Simulation summary

| formula | space group | system | measured | method | remark | result |
|---|---|---|---|---|---|---|
| Al₂C₃N₃Zr₈ | P-3m1 | - | - | MACE-MPA-0 (machine-learned potential) | - | shear modulus (Hill average) 108.7 GPa; Young's modulus (Hill average) 268.7 GPa; elastic constant C11 325.3 GPa; elastic constant C12 99.77 GPa; elastic constant C13 99.33 GPa; elastic constant C33 282.9 GPa |
| ordered ReS₁.₅Te₀.₅ | P3m1 | on the lattice of W2S3Te | - | DFT-PBE | - | density of states within about 0.2 eV of the Fermi level 0.727 states/eV per atom; spin polarisation near the Fermi level 16.50 %; largest spin moment on one atom 0.394 μB |
| HgO₄S | F-43m | at 2 GPa | - | TPSS | - | hole mass (harmonic mean over directions) 5.834 m_e |
| GaNi₃SbZn₃ | Amm2 | -2.4% biaxial strain in the (001) plane | - | DFT-PBEsol | - | volume 13.4 Å³ per atom |
| Ba2LaAg5Te6 | C2/m | - | - | DFT-PBE | doubtful: it includes the strain energy of another functional's geometry | formation energy -0.83 eV per atom |
| alpha-Sn | Fd-3m | +0.75% biaxial strain in the (001) plane | - | WC | - | density of states within about 0.2 eV of the Fermi level 0.083 states/eV per atom |
| I₃In | P2₁/c | +3% biaxial strain in the (001) plane | unstrained I3In (P21/c): band gap = 2.71 eV (powder, diffuse reflectance) | rev-vdW-DF2 | - | computed band gap 1.87 eV |
| Al₄As₂NP | R3m | at 9 GPa | - | DFT (r2SCAN) | - | volume 17.4 Å³ per atom |
| Ag | - | at 2 GPa | Ag (Fm-3m) at ambient pressure: volume = 16.87 Å³/atom (diffraction) | PET-OMat-S (machine-learned potential) | - | volume 17.5 Å³ per atom |
| MnFeB2 | P21/m | - | - | LAK | - | density of states within about 0.2 eV of the Fermi level 0.387 states/eV per atom; spin polarisation near the Fermi level -3.26 %; largest spin moment on one atom 2.393 μB |
| In5Ga2SbAs6 | R3m | - | - | PBE+D3(BJ) | - | formation energy -0.16 eV per atom |
| I₄Zr | C2/c | -1.5% biaxial strain in the (001) plane | - | PBE+D3(BJ) | - | energy relative to the unstrained cell 1.397 meV/atom; mean in-plane stress, positive in tension -0.390 GPa |
| AuCdCe₄Cu₂ | Pmmm | - | - | PW91 | - | density of states within about 0.2 eV of the Fermi level 2.190 states/eV per atom |
| O₄Ru | C2/c | +0.8% uniaxial strain along [001] | - | rev-vdW-DF2 | - | computed smallest direct gap 2.405 eV |
| CaS₆SnTi₂ | P4/mmm | - | - | PET-OMAD-S (machine-learned potential) | without LO-TO splitting | highest zone-center phonon 411 cm⁻¹ |
| ClGe₂N | Pmn2₁ | - | - | rev-vdW-DF2 | - | volume 17.8 Å³ per atom |
| ordered Sc₀.₅Al₀.₅N | P-3m1 | +0.75% biaxial strain in the (0001) plane | - | PET-OMAD-S (machine-learned potential) | - | energy relative to the unstrained cell 1.820 meV/atom; mean in-plane stress, positive in tension 3.962 GPa |
| MoW3Se8 | - | sheet | - | HSEsol | - | computed band gap 2.09 eV |
| willemite-II N₄Si₃ | - | +1.5% uniaxial strain along [111] | N4Si3 (amorphous): electron mass = 0.5 m_e (film, approximate value) | PW91 | doubtful: the k-points may have missed a band edge, or a crossing of bands | electron effective mass 0.82 electron masses |
| ScIn2AlO6 | Cm | -0.5% uniaxial strain along [100] | - | DFT-PBE | - | electron effective mass 0.31 electron masses |
| rock-salt CdTe | - | - | - | DFT-PBE | - | density of states within about 0.2 eV of the Fermi level 0.444 states/eV per atom; mean Fermi velocity 5.385 10⁵ m/s |
| CFe₆SeZn₂ | P4/mmm | - | - | MACE-MPA-0 (machine-learned potential) | - | formation energy 0.50 eV per atom |
| CrSBr | Pmmn | spins alternating (010) planes | - | rev-vdW-DF2 | - | volume 21.9 Å³ per atom |
| rhombohedral Sb | R-3m | at 6 GPa | - | LAK | doubtful: the k-mesh, or the interpolation on it, may be too coarse | density of states within about 0.2 eV of the Fermi level 0.143 states/eV per atom; Drude plasma energy (mean over directions) 3.868 eV; Drude plasma energy (in the basal plane) 4.304 eV; Drude plasma energy (along c) 2.797 eV; resistivity times mean free path, ρλ (mean over directions) 35.29 10⁻¹⁶ Ω m²; resistivity times mean free path, ρλ (in the basal plane) 29.33 10⁻¹⁶ Ω m² |
| MoWCO | P3m1 | - | - | PET-OMAD-S (machine-learned potential) | - | volume 11.9 Å³ per atom |
| ordered Cd₀.₅Zn₀.₅S | P-4m2 | +2% uniaxial strain along [110], other dimensions held | - | DFT (LDA) | - | lowest optical phonon at the zone centre (negative if imaginary) 66.00 cm⁻¹ |
| ordered SrHf₀.₅Ti₀.₅O₃ | Amm2 | -0.75% biaxial strain in the (001) plane | - | vdW-DF-cx | - | electron effective mass 1.76 electron masses |
| KP₄Sc₃V | P-43m | - | - | DFT (LDA) | - | density of states within about 0.2 eV of the Fermi level 1.130 states/eV per atom |
| Br₃CsCu₂ | Cmcm | -0.5% uniaxial strain along [010] | - | PBE+D3(BJ) | - | hole mass (harmonic mean over directions) 1.913 m_e |
| C₂NTi₂V | P-3m1 | - | - | TPSS | doubtful: it includes the strain energy of another functional's geometry | formation energy -1.16 eV per atom |
| ordered Mg₀.₅Zn₀.₅O | Pmc2₁ | -1.6% uniaxial strain along [100] | - | DFT-PBEsol | - | volume 11.8 Å³ per atom |
| AlO₃Sc | R3c | -1.5% biaxial strain in the (0001) plane | - | rigid-ion Morse (force field) | - | energy relative to the unstrained cell 7.055 meV/atom; mean in-plane stress, positive in tension -7.629 GPa |